DFT results

Calculations on trigonal Co3Ni4Ge4 (P3m1) (+1% (11-20) biaxial strain) with LDA yield a D(E) averaged from about 0.4 eV below to about 0.4 eV above EF of 0.852 states/eV per atom.
Calculations on trigonal Cu3Fe3SSe5 (P3m1) (+3% (0001) biaxial strain) with rev-vdW-DF2 yield a D(E) averaged from about 0.4 eV below to about 0.4 eV above EF of 0.757 states/eV per atom, a spin polarization near the Fermi level of -26.97 %, a maximum local spin moment of 3.154 μB, a strain energy of 14.05 meV/atom and a mean in-plane stress σ∥ (positive = tensile) of 3.934 GPa.
Calculations on hexagonal Fe2AsBr (P-6m2) (spin-restricted) with revTPSS yield a D(E) averaged from about 0.4 eV below to about 0.4 eV above EF of 1.438 states/eV per atom.
With GGA-PBE, we obtain for orthorhombic manganese (Fmmm) (at p = 10 GPa) a D(E) averaged from about 0.4 eV below to about 0.4 eV above EF of 1.670 states/eV per atom and a maximum local spin moment of 1.207 μB. Experiment gives Mn (I-43m) at ambient pressure an ordered moment of 1.7 μB (for Mn).
With r²SCAN+rVV10, we obtain for tetragonal Hf3Nb2O10 (I4/mmm) (remark: doubtful: the average over energy may be far from the value at the Fermi level itself, and can even change the other way) a D(E) averaged from about 0.4 eV below to about 0.4 eV above EF of 0.544 states/eV per atom.
Calculations on rhombohedral WIr3O8 (R-3) with GGA-PBE yield a D(E) averaged from about 0.4 eV below to about 0.4 eV above EF of 0.317 states/eV per atom.
Calculations on rhombohedral SrSiSb (R3) (at p = 1 GPa) with GGA-PBE yield a D(E) averaged from about 0.4 eV below to about 0.4 eV above EF of 0.427 states/eV per atom.
Calculations on trigonal CuNiSe2 (P3m1) with r²SCAN yield a D(E) averaged from about 0.4 eV below to about 0.4 eV above EF of 0.530 states/eV per atom.
With GGA-PBEsol, we obtain for MgCr4O8 (R-3m) (remark: doubtful) a D(E) averaged from about 0.4 eV below to about 0.4 eV above EF of 0.505 states/eV per atom and a spin polarization near the Fermi level of 97.64 %.
With GGA-PBEsol, we obtain for Ca3FeN3 (P63/m) (-0.5% biaxial strain in the (0001) plane) a D(E) averaged from about 0.4 eV below to about 0.4 eV above EF of 0.318 states/eV per atom, a maximum local spin moment of 1.698 μB, a strain energy of 0.511 meV/atom and a mean in-plane stress σ∥ (positive = tensile) of -0.941 GPa.
Calculations on orthorhombic YCu6Al6 (Immm) with r²SCAN yield a D(E) averaged from about 0.4 eV below to about 0.4 eV above EF of 0.262 states/eV per atom.
Calculations on monoclinic W4Mo2Ir3Ag3 (Pm) ((001) biaxial strain, ε∥ = -3%, ε⊥ = 0) with r²SCAN yield a D(E) averaged from about 0.4 eV below to about 0.4 eV above EF of 0.560 states/eV per atom, a strain energy of 62.94 meV/atom and a mean in-plane stress σ∥ (positive = tensile) of -23.30 GPa.